compound	symmetry	case	measured	functional	remark	result
LaZrNbO6	P-31c, no. 163	on the lattice of LaTiNbO6	-	SevenNet-l3i5 (machine-learned potential)	-	c44 63.94 GPa; VRH Poisson's ratio 0.365; longitudinal wave speed cL in a polycrystal 6.547 km s⁻¹; vt (polycrystal) 3.017 km s⁻¹; Debye characteristic temperature from elastic data 421.4 K
Cd5Hg2Te7	R3m, no. 160	-	-	SevenNet-l3i5 (machine-learned potential)	-	ΔEf -0.39 eV per atom
CoSnF6	I4/m	spins ferromagnetic	-	HSE06	-	maximum site-projected spin moment 2.784 μB
Mg2AsBiO6	R3	-	-	MS0	-	V/N 11.4 Å³/atom
ZrI2	R-3	-	ZrI2 (P21/m): volume = 31.61 Å³/atom (diffraction)	rev-vdW-DF2	-	V/N 33.5 Å³/atom
ZrHfGaC	P3m1, no. 156	on the lattice of ZrNbGaC	-	r2SCAN	-	electronic DOS in a window of about ±0.4 eV centered on the Fermi energy 0.329 states/eV per atom
CsKRhF6	P3m1	+3% shear strain between [0001] and [1-100]	-	r2SCAN	-	average distance from each atom to its closest neighbor 2.149 Å; shortest Rh nearest-neighbour distance 1.921 Å; longest center-to-vertex distance in the Rh coordination polyhedron 1.933 Å
WSnPt2S8	C2/m, no. 12	-	-	GFN1-xTB (tight binding)	-	electronic DOS in a window of about ±0.4 eV centered on the Fermi energy 0.374 states/eV per atom; isotropic shear modulus μ (Hill approximation) 11.53 GPa; VRH-averaged elastic modulus E 30.82 GPa; VRH Poisson's ratio 0.336; longitudinal wave speed cL in a polycrystal 2.683 km s⁻¹; vt (polycrystal) 1.334 km s⁻¹
Ag2SiTe3	Cm, no. 8	+2.25% shear strain between [100] and [010]	-	HSE06	-	calculated electronic band gap 0.00 eV
TaNb2VN4	Pmm2	+1% biaxial strain in the (001) plane	-	r2SCAN+rVV10	-	V/N 10.5 Å³/atom
Mg5ZnSe3Te3	P3m1, no. 156	-0.75% biaxial strain in the (11-20) plane	-	PET-MAD-S 1.6 (machine-learned potential)	-	V/N 28.9 Å³/atom
CrP2Se6	R3, no. 146	-	-	r2SCAN+rVV10	doubtful: the average over energy may be far from the value at the Fermi level itself, and can even change the other way	spin polarization near the Fermi level 87.87 %
TaPt7	C2/m, no. 12	-	-	GFN1-xTB (tight binding)	-	lowest ω_opt(Γ) (< 0 if imaginary) 45.90 1/cm
La2Ir3CuTl4	P-4m2	-	-	PET-OMat-S (machine-learned potential)	without LO-TO splitting	ω_max(Γ) 165 1/cm
In5N2Sb3	Imm2, no. 44	-	-	LDA	-	electronic DOS in a window of about ±0.2 eV centered on the Fermi energy 0.144 states/eV per atom
MnAu8Cu2	C2/m, no. 12	-1.5% biaxial strain in the (100) plane	-	PBEsol	-	unit-cell edge length a 14.41 Å; cell length b 3.976 Å; c-axis lattice parameter 6.287 Å; ρ 16.89 g/cc; average distance from each atom to its closest neighbor 2.728 Å; shortest Au nearest-neighbour distance 2.677 Å
Ni2Ag6In	Immm, no. 71	-	-	LDA	-	calculated electronic band gap 0.00 eV
Ba2CaScTi2O9	P-3m1	-	-	LDA	-	electronic DOS in a window of about ±0.4 eV centered on the Fermi energy 0.486 states/eV per atom
SrP3	C2/m, no. 12	at 2 GPa	-	r2SCAN	-	longest center-to-vertex distance in the Sr coordination polyhedron 3.450 Å; volumetric strain -3.572 %
BaCaPBr	R-3m, no. 166	-	-	HSE06	-	calculated electronic band gap 2.89 eV
Sr3Al3Si2SbO14	P321, no. 150	-0.75% biaxial strain in the (0001) plane	-	HSE06	-	calculated smallest direct gap 6.124 eV; energy relative to the unstrained structure 0.974 meV atom⁻¹; average in-plane stress (σxx + σyy)/2 (tensile > 0) -1.418 GPa
La2Zr2O7	C2/m, no. 12	-1.5% biaxial strain in the (001) plane	-	SevenNet-l3i5 (machine-learned potential)	-	energy relative to the unstrained structure 3.795 meV atom⁻¹; average in-plane stress (σxx + σyy)/2 (tensile > 0) -2.178 GPa
CdAsP	C2, no. 5	-	-	r2SCAN	-	mean distance between the arsenic site and the 4 closest atoms 2.562 Å
Mg3CrN4	C2/m	-	-	HSE06	-	calculated smallest direct gap 2.569 eV